Computed values

Compound  Space group  Case  Theory  Remark  Formation enthalpy [eV atom⁻¹]  experiment
PdNi  P4/nmm  -  PET-OMat-S (machine-learned potential)  -  0.01  -
cubic Li2MgIn  #225  -  DFT-r2SCAN  -  -0.28  -
orthorhombic Ag2YTe2F  #65  -  DFT-PBEsol  -  -1.11  -
rhombohedral BiRuO3  #161  -  TPSS  doubtful: it includes the strain energy of another functional's geometry  -1.00  -
trigonal W3Nb3Al2C4  #156  -  MS2  doubtful: it includes the strain energy of another functional's geometry  -0.20  -
cubic BaSrRu2O6  #225  -  DFT-PBEsol  -  -1.88  -
orthorhombic Eu2CrMnAs4  #44  -  PET-OMat-S (machine-learned potential)  -  -0.68  -
tetragonal HfZrSi2Se8  #119  -  DFT-r2SCAN  doubtful: it includes the strain energy of another functional's geometry  -0.86  -
monoclinic SnWO5  #5  -  DFT-r2SCAN  -  -2.03  -
Na4SbCoO5  Cmcm  -  PBE+U  -  -1.54  -
rhombohedral AuAlTe2  #166  -  DFT-PBE  -  -0.16  -
orthorhombic CsNiVF6  #74  -  PBE+U  -  -2.96  -
orthorhombic SrEuAl8  #65  -  PET-OMat-S (machine-learned potential)  -  -0.27  -
monoclinic Na2ZnSe2  #14  -  SevenNet-l3i5 (machine-learned potential)  -  -0.94  -
cubic PdS  #225  -  MACE-MPA-0 (machine-learned potential)  -  -0.15  PdS (P42/m): formation enthalpy -75 kJ/mol, or -0.39 eV/atom (298 K, thermochemical tables)
rhombohedral InSe  -  -  PET-OMAD-S+D3(BJ) (machine-learned potential)  -  -0.43  formation enthalpy -118 kJ/mol (rhombohedral, 298 K)
hexagonal Y2Li2MgSn  #187  -  revPBE  -  -0.26  -
orthorhombic AuGa3  #38  -  MACE-MPA-0 (machine-learned potential)  -  -0.07  -
PbGe2SnTe5  P3m1  -  DFT (LDA)  doubtful: it includes the strain energy of another functional's geometry  -0.13  -
GaB7N4P4  Pmm2  -  PBE+D3(BJ)  -  -0.32  -
monoclinic Zn2GaAl3O8  #8  -  DFT-PBE  -  -2.22  -
G-phase Nb6Ni16Si7  -  -  DFT-PBE  -  -0.59  -
tetragonal MnFePdCo  #99  -  PET-OMat-S (machine-learned potential)  -  -0.06  -
InGa2P3  Imm2  -  DFT-PBEsol  doubtful: it includes the strain energy of another functional's geometry  -0.31  -
tetragonal LiNaTa2O6  #123  -  DFT-PBEsol  -  -2.63  -
hexagonal RhCo4Ag  #174  -  RPBE  -  0.22  -
PbNi3Mn4O12  R-3  -  PBE+U  -  -1.53  -
Nb7Mn6B6C2  P6/m  -  DFT-PBE  -  -0.45  -
hexagonal NiFe  #187  -  DFT-PBEsol  -  0.02  -
cubic MnS2  #227  -  PET-OMat-S (machine-learned potential)  -  -0.58  MnS2 (hauserite, Pa-3): formation enthalpy -223.8 kJ/mol (298.15 K)
Mo3SSe2Te3  -  2D form  rev-vdW-DF2  -  -0.29  -
orthorhombic CoNiGe2  #26  -  DFT-r2SCAN  doubtful: it includes the strain energy of another functional's geometry  -0.18  -